Computed values

| crystal | space group | functional | remark | result | expt. |
|---|---|---|---|---|---|
| Li2BiNbO6 | R3, #146 | MACE-MPA-0 (machine-learned potential) | - | VRH shear modulus G 29.23 GPa; polycrystalline Young's modulus (Hill) 77.61 GPa; elastic stiffness constant C11 158.3 GPa; elastic stiffness constant C12 75.27 GPa; elastic stiffness constant C13 26.50 GPa; elastic stiffness constant C33 121.5 GPa | - |
| ordered Mo0.5W0.5N | P3m1, #156 | PET-OMAD-S (machine-learned potential) | - | VRH shear modulus G 208.0 GPa; polycrystalline Young's modulus (Hill) 523.0 GPa; highest Γ-point phonon frequency of the simulation cell 632.8 cm⁻¹; relative energy taking the P-6m2 atomic ordering with 12% unlike-species pairs as zero -2.065 meV/atom | - |
| Mo5RuAl2 | P-4m2, #115 | SevenNet-0 (machine-learned potential) | - | VRH shear modulus G 75.85 GPa; polycrystalline Young's modulus (Hill) 205.9 GPa; elastic stiffness constant C11 383.9 GPa; elastic stiffness constant C12 178.0 GPa; elastic stiffness constant C13 161.3 GPa; elastic stiffness constant C33 398.3 GPa | - |
| V3As2Se3 | P-62m, #189 | PET-OMat-S (machine-learned potential) | not the ground state | VRH shear modulus G 23.11 GPa; polycrystalline Young's modulus (Hill) 62.24 GPa; elastic stiffness constant C11 159.4 GPa; elastic stiffness constant C12 82.51 GPa; elastic stiffness constant C13 33.25 GPa; elastic stiffness constant C33 69.33 GPa | - |
| Mn6CuAl | P4/mmm, #123 | MACE-MPA-0 (machine-learned potential) | - | VRH shear modulus G 60.75 GPa; polycrystalline Young's modulus (Hill) 154.8 GPa; elastic stiffness constant C11 153.8 GPa; elastic stiffness constant C12 95.30 GPa; elastic stiffness constant C13 96.04 GPa; elastic stiffness constant C33 146.1 GPa | - |
| dhcp Ag | - | GFN1-xTB (tight binding) | - | VRH shear modulus G 25.39 GPa; polycrystalline Young's modulus (Hill) 70.85 GPa; elastic stiffness constant C11 146.4 GPa; elastic stiffness constant C12 98.69 GPa; elastic stiffness constant C13 90.56 GPa; elastic stiffness constant C33 160.1 GPa | Ag (Fm-3m): shear modulus = 27 GPa (isotropic), Young's modulus = 75 GPa (annealed) |
| cubic fluorite SnO2 | - | LDA | - | VRH shear modulus G 70.81 GPa; polycrystalline Young's modulus (Hill) 192.3 GPa; elastic stiffness constant C11 538.8 GPa; elastic stiffness constant C12 68.87 GPa; elastic stiffness constant C44 21.97 GPa | SnO2 (P42/mnm): shear modulus = 98 GPa (polycrystal, ultrasonic), Young's modulus = 263 GPa (298 K) |
| YSc2Al2N5 | R3m, #160 | PET-MAD-S 1.6+D3(BJ) (machine-learned potential) | - | VRH shear modulus G 151.9 GPa; polycrystalline Young's modulus (Hill) 366.6 GPa; elastic stiffness constant C11 409.3 GPa; elastic stiffness constant C12 130.8 GPa; elastic stiffness constant C13 76.92 GPa; elastic stiffness constant C33 485.6 GPa | - |
| Ti3GaN4 | Pm-3m | GFN1-xTB (tight binding) | - | VRH shear modulus G 110.9 GPa; polycrystalline Young's modulus (Hill) 283.8 GPa; elastic stiffness constant C11 384.2 GPa; elastic stiffness constant C12 129.8 GPa; elastic stiffness constant C44 101.2 GPa | - |
| AgAuBi2 | Immm, #71 | MACE-MPA-0 (machine-learned potential) | - | VRH shear modulus G 11.39 GPa; polycrystalline Young's modulus (Hill) 31.88 GPa; VRH Poisson's ratio 0.399; longitudinal wave speed cL in a polycrystal 2.443 km s⁻¹; polycrystalline transverse sound velocity 1.001 km s⁻¹; Debye temperature derived from elastic moduli 113.3 K | - |
| TiMoB3 | Cmcm | SevenNet-0 (machine-learned potential) | - | VRH shear modulus G 81.37 GPa; polycrystalline Young's modulus (Hill) 222.1 GPa | - |
| ordered Nb0.25Ta0.75O2 | C2/m, #12 | MACE-MPA-0 (machine-learned potential) | - | VRH shear modulus G 74.20 GPa; polycrystalline Young's modulus (Hill) 201.3 GPa; VRH Poisson's ratio 0.356; longitudinal wave speed cL in a polycrystal 6.155 km s⁻¹; polycrystalline transverse sound velocity 2.910 km s⁻¹; Debye temperature derived from elastic moduli 425.1 K | - |